Q: What does r²SCAN give for B6P (space group R-3m) (at 15 GPa) (remark: doubtful)?
A: The hole conductivity effective mass (directional harmonic mean) is 0.677 m₀.

Q: What does PBEsol give for Sc2ZrGaO (space group P4/mmm)?
A: The B0 is 126 GPa.

Task: estimate the r²SCAN result for Mg2Si (space group #189).
Answer: electronic DOS in a window of about ±0.2 eV centered on the Fermi energy 0.197 states/eV per atom

Task: estimate the r²SCAN result for AuInPd (space group #12).
Answer: D_calc 13.16 g/cm^3, mean nearest-neighbour distance 2.784 angstrom, lattice parameter a 8.710 angstrom, length of lattice vector b 4.367 angstrom, c-axis lattice parameter 5.662 angstrom and lattice parameter β (conventional cell) 101.5 deg

Q: What does HSE06 give for Cu2GeSSe2 (space group #36) (+2.4% biaxial strain in the (010) plane, other dimensions held)?
A: The calculated energy gap is 0.91 eV.

Task: estimate the LDA result for GaIr2Zn (space group #225).
Answer: V/N 13.3 Å3/atom

Q: What does LDA give for TiSnS2Te2 (space group P3m1) (on the lattice of ZrSnS2Te2)?
A: The electronic DOS in a window of about ±0.2 eV centered on the Fermi energy is 0.274 states/eV per atom.

Q: What does LDA give for MoNiPtV (space group #47)?
A: The formation energy per atom is -0.31 eV atom⁻¹.

Task: estimate the WC result for AlAsCdS (space group #160).
Answer: V/N 23.9 Å3/atom

Q: What does LDA give for corundum-type O3V2?
A: The magnetic moment is 0.45 μB per atom.

Q: What does CAM-B3LYP give for Ag2CO3 (space group #11) (remark: doubtful: it relaxed to a cell whose proportions differ from the given one's by over 8%; without LO-TO splitting)?
A: The highest-frequency Γ mode without LO–TO splitting is 1564 cm^-1.

Task: estimate the RS-DDH+SOC result for F6Fr2InNa (space group #225).
Answer: calculated energy gap 8.87 eV

Task: estimate the HSE06 result for CdSnAs2 (space group P-4m2) (+1.2% biaxial strain in the (001) plane).
Answer: calculated energy gap 0.00 eV
When unstrained CdSnAs2 (I-42d) is measured, the band gap is 0.26 eV.

Task: estimate the HSE12s result for AuGa6La (space group #123) (at 20 GPa).
Answer: lowest zone-center optical phonon frequency (negative if imaginary) 38.10 cm^-1

Q: What does WC give for MoAl2 (space group P2/m) (on the lattice of TiAl2)?
A: The electronic DOS in a window of about ±0.2 eV centered on the Fermi energy is 0.760 states/eV per atom.

Task: estimate the PBEsol result for C3NbSiTa (space group #156) (on the lattice of TaCrSiC3).
Answer: calculated energy gap 0.00 eV